Computed values

## Ag2O4SiZn [Pc, #7], -0.5% [001] uniaxial strain
GGA-PBEsol results
mean atomic volume: 13 A^3/atom
experiment: unstrained Ag2O4SiZn (Pc): volume 12.98 Å³/atom (diffraction)

## HfNbZnC [P-3m1]
GGA-PBEsol results
mean atomic volume: 15 A^3/atom

## Co2FeRh [I-4m2, #119], at 4 GPa
GGA-PBEsol results
mean atomic volume: 11 A^3/atom

## bulk Janus 3R-MoSSe, at 6 GPa
rev-vdW-DF2 results
mean atomic volume: 17 A^3/atom